compound  space group  case  lab value  theory  remark  result
PBr₃ (phosphorus(III) bromide)  R3̄  -  PBr3 (Pnma): density 3.47 g/cm³ (from unit cell)  r²SCAN+D4  -  density 3.31 g cm⁻³; decomposition energy ΔE_d (compound minus competing phases) 10 meV atom⁻¹
POF₃ (phosphoryl trifluoride)  R3̄m  -  -  r²SCAN+D4  -  atomic volume 15 Å^3/atom
RbBiSb  C2/m  -  -  r²SCAN+rVV10  -  density 5.93 g cm⁻³; decomposition energy ΔE_d (compound minus competing phases) 44 meV atom⁻¹; atomisation energy per atom 2.40 eV per atom
CdSiN₂  I4̄2d  -  -  r²SCAN  -  density 5.95 g cm⁻³; decomposition energy ΔE_d (compound minus competing phases) 23 meV atom⁻¹; atomisation energy per atom 4.56 eV per atom
Ni₅W₂O₁₂  P3̄1m  -  -  r²SCAN+U  -  total magnetic moment per atom 0.0 Bohr magnetons per atom
CrVO₄ (chromium orthovanadate)  I4₁md  gap: HSE06, wavelength: 589, thickness: 500  -  an independent-particle absorption spectrum (r²SCAN+U, shifted to HSE06's gap)  -  theoretical absorption onset relative to the band gap 0.43 eV; difference in optical absorption threshold between polarizations 0.00 eV; absorption coefficient at 589 nm 28.54 per μm; photovoltaic efficiency limit for an absorber thickness of 500 nm 19.4 %; RI at 589 nm 3.65; double refraction for 589 nm light 0.626
IrBr₂F₄  C2/m  -  -  r²SCAN  -  largest site-resolved magnetic moment 0.77 Bohr magnetons; J_s 0.00 T; absolute value of the spin polarization at E_F 0.0 %; ferromagnetic stabilization energy relative to the lowest competing magnetic order -5 meV per magnetic atom
CsMnMoCl₆  F4̄3m  -  -  GGA-PBE  -  formation energy per atom -1.1 eV per atom
La3Ir4Si3  Cmcm  -  -  GGA-PBE  -  total magnetic moment per atom 0.0 Bohr magnetons per atom
SrMg2N2  P-3m1  -  -  the RPA on formation and cohesion (on PBEsol's orbitals)  -  RPA-calculated E_form -0.84 eV per atom; cohesive energy E_coh from ACFDT-RPA 3.61 eV per atom
HoPdSb  F-43m  -  -  r²SCAN  4f moments left out  total magnetic moment per atom 0.0 Bohr magnetons per atom
orthorhombic calcium ferrate(IV)  -  -  -  r²SCAN+rVV10  -  density 4.58 g cm⁻³; decomposition energy ΔE_d (compound minus competing phases) -40 meV atom⁻¹; atomisation energy per atom 5.48 eV per atom; Fermi-level density of states 0.18 per eV per atom
CsNa₂Au₃Bi₂  P3̄m1  -  -  HSE  -  theoretical minimum vertical gap between the valence and conduction bands 0.73 eV
Fe7Ir  Im-3m  -  -  r²SCAN  -  density 9.89 g cm⁻³; decomposition energy ΔE_d (compound minus competing phases) -5 meV atom⁻¹; atomisation energy per atom 5.07 eV per atom; Fermi-level density of states 0.72 per eV per atom
K₂PdSe₂  Immm  -  -  a Pourbaix diagram (r²SCAN, with tabulated energies of ions and oxides)  -  maximum fraction of atoms other than O and H dissolved or released as gas at pH 1 between −0.7 and 0.7 V 80 %; PBR based on oxygen-containing solid products at the largest decomposition driving force (pH 1, −0.7 to 0.7 V) 0.0; maximum aqueous decomposition free energy ΔG_pbx between −0.7 and 0.7 V at pH 1 0.72 eV per atom
CsYbI₃  Pnma  -  -  r²SCAN+rVV10  -  formation energy per atom -1.8 eV per atom
Mg₂In₂S₅  P3̄m1  -  -  HSE  -  theoretical electronic band gap 2.2 eV
RbLi₅As₂  R3̄m  -  -  r²SCAN  -  atomic volume 19 Å^3/atom
SrPt₅  P6/mmm  -  volume 18.35 Å³/atom (diffraction)  GGA-PBE  -  atomic volume 19 Å^3/atom
NaRh₄As₃  P4/mmm  -  -  r²SCAN  -  density 8.19 g cm⁻³; decomposition energy ΔE_d (compound minus competing phases) 3 meV atom⁻¹; atomisation energy per atom 4.51 eV per atom; Fermi-level density of states 0.24 per eV per atom
chalcopyrite silver indium ditelluride  -  -  -  r²SCAN with spin-orbit coupling  -  r²SCAN valence-band split-off gap Δ_so 0.648 eV; r2SCAN spin splitting at the valence band maximum 2 meV; α_R (VBM, r2SCAN) 0.22 eV Å; single-axis spin fraction at the valence band edge in r²SCAN 50 %; overall weight of one spin axis in the VB-edge spin texture with the r2SCAN meta-GGA 50 %
Na₂Ag₄Se₂S  P6̄m2  -  -  r²SCAN  -  theoretical electronic band gap 0.5 eV
HgCl (dimercury dichloride)  P2₁/c  -  Hg2Cl2 (I4/mmm): density 7.15 g/cm³ (298 K), cohesive energy 631.21 kJ/mol (enthalpy of atomisation at 298 K)  r²SCAN+rVV10  -  density 7.52 g cm⁻³; decomposition energy ΔE_d (compound minus competing phases) 39 meV atom⁻¹; atomisation energy per atom 1.73 eV per atom
VMn3B4  Pm  -  -  r²SCAN  -  theoretical electronic band gap 0.0 eV